FePtGe₂ in P2₁, -1.2% equibiaxial strain in (001); r2SCAN meta-GGA; largest on-site spin moment 2.367 μB
Na₃Cr₄Co₅O₁₆ in P1; PBE+U; largest on-site spin moment 2.970 μB
FeNiO2 in C2/m; RPBE; largest on-site spin moment 3.451 μB
Mg₂Fe₂₁Ge₆ in Fm-3m; DFT (PBE); largest on-site spin moment 3.040 μB
Nb₃VO₈ in Cmmm; HSEsol; largest on-site spin moment 2.320 μB
Co5Ge3C in P63/mcm; DFT (PBE); largest on-site spin moment 0.290 μB
CoF₂ (cobalt difluoride) in P4₂/mnm; DFT (PBE); largest on-site spin moment 2.539 μB [experimental value: ordered moment = 2.57 μB (rutile, powder, for Co, neutron diffraction)]
CoGeO3 in C2/c, spins ferromagnetic; PBEsol+U; largest on-site spin moment 2.562 μB [experimental value: CoGeO3 (C2/c): ordered moment = 4.39 μB (single crystal, for Co, 3 K, single-crystal neutron diffraction)]
Rb₂V₆O₁₃ in C2/m; PBE+U; largest on-site spin moment 1.240 μB
MgMnZnN₃ in Cc, AFM, alternating (001) planes; optB88-vdW; largest on-site spin moment 1.316 μB
Tl₅HgVO₆ in P-31c; r2SCAN meta-GGA; largest on-site spin moment 0.000 μB
rhombohedral lanthanum chromium oxide; DFT (PBEsol); largest on-site spin moment 2.529 μB [experimental value: LaCrO3 (Pnma): ordered moment = 2.8 μB (powder, for Cr, neutron diffraction)]
VSe₂ (vanadium diselenide), two-dimensional crystal; HSEsol; largest on-site spin moment 1.278 μB
TlCoO₂ in Pna2₁; r2SCAN meta-GGA; largest on-site spin moment 2.630 μB
rutile-type nickel difluoride; mBJ; largest on-site spin moment 1.858 μB [experimental value: ordered moment = 2 μB (rutile, for Ni)]
Cs₆CoZnCl₁₀ in I-42m, under uniaxial strain of -0.8% in the [110] direction; revPBE; largest on-site spin moment 2.431 μB
colquiriite-type LiCaFeF₆; PBE+U; largest on-site spin moment 4.430 μB
Sr4MnWO8 in Cmmm; PBE+U; largest on-site spin moment 4.570 μB
Cu₂CoInF₇ in Imma; r2SCAN meta-GGA; largest on-site spin moment 2.770 μB
CsAgMnF6 in Imma; PBE+U; largest on-site spin moment 3.600 μB
Cd2Cr3O8 in P-1; r2SCAN meta-GGA; largest on-site spin moment 2.020 μB
GdSc₃O₆ in Cm; DFT (PBE); largest on-site spin moment 6.762 μB
K2CuF4 in P21/c; DFT (PBE); largest on-site spin moment 0.680 μB
Li₂MnFeO₄ in C2/c; PBE+U; largest on-site spin moment 4.260 μB
CrTaO₃F₂ in Cmcm; r2SCAN meta-GGA; largest on-site spin moment 2.850 μB
Mn₃FeP₄O₁₆ in Pm; r2SCAN meta-GGA; largest on-site spin moment 4.170 μB
FeOCl (ferric oxychloride) in P2/c, +1% strain along [100], no Poisson relaxation; DFT-LDA; largest on-site spin moment 3.782 μB
α-ferrous sulphate, FM; PBE+U; largest on-site spin moment 3.437 μB [experimental value: FeSO4 (orthorhombic, Cmcm): ordered moment = 4.1 μB (for Fe, 4.2 K)]
Nd₂AlGaO₆ in R-3; HSE06 hybrid DFT; largest on-site spin moment 2.827 μB
Fe4Ni2Ge5 in C2/m; DFT (PBE); largest on-site spin moment 2.070 μB
cubic SRO in Pm-3m; DFT (PBEsol) (remark: doubtful); largest on-site spin moment 0.852 μB [experimental value: SrRuO3 (Pnma): ordered moment = 1.4 μB (for Ru, neutron powder diffraction)]
VSn₃S₇Se in P3m1; HSE06 hybrid DFT; largest on-site spin moment 1.236 μB